Crystal & Space group & Case & Method & Remark & Result & observed \\
\hline
Sc$_2$InB$_3$N$_6$ & Amm2 & - & PBE & - & volume 11 Å³/atom & - \\
ordered W$_{0.25}$Mo$_{0.75}$S$_{1.5}$Se$_{0.5}$ & Cm & - & r2SCAN+D3(BJ) & - & lattice constant a 25.65 Å; lattice constant b 3.201 Å; lattice constant c 5.541 Å; density 6.135 g/cm³; mean distance to the nearest neighbour 2.420 Å; β of the conventional cell 102.0 ° & - \\
B$_2$NP & P-6m2 & - & r2SCAN+rVV10 & - & formation energy 0.1 eV/atom & - \\
Ca$_6$PBiCl$_6$ & P4/mmm & - & PBE & - & volume 29 Å³/atom & - \\
MoSSe & P-6m2 & - & r2SCAN & doubtful: it includes the strain energy of another functional's geometry & formation energy -0.8 eV/atom & - \\
ZrPt2Se6 & P-3m1 & - & vdW-DF & doubtful: it includes the strain energy of another functional's geometry & formation energy -0.7 eV/atom & - \\
wurtzite AlN & - & - & PBEsol0 & - & calculated smallest direct gap 6.325 eV & band gap 6.2 eV (wurtzite, 298 K) \\
C15 LaNi$_2$ & Fd-3m & -4.5% equibiaxial strain in (001) & PBE & - & volume 16 Å³/atom & unstrained LaNi2 (Fd-3m): volume 15.86 Å³/atom (diffraction) \\
MnAs & P6$_3$/mmc & - & PBEsol & - & lattice constant a 3.582 Å; lattice constant c 5.363 Å; density 7.237 g/cm³; mean distance to the nearest neighbour 2.465 Å & a = 3.722, c = 5.699 Å (NiAs type, powder X-ray diffraction), density 6.18 g/cm³ \\
AgCuAu & I4mm & - & PBEsol & - & density 13.61 g/cm³; mean distance to the nearest neighbour 2.659 Å; lattice constant a 2.839 Å; lattice constant c 11.16 Å; mean distance from the Au site to its 14 nearest neighbours 2.919 Å & - \\
ZrMg$_2$ & Fd-3m & - & PBEsol & - & volume 22 Å³/atom & - \\
Li2SbBiO6 & R3 & - & PBEsol & - & formation energy -1.5 eV/atom & - \\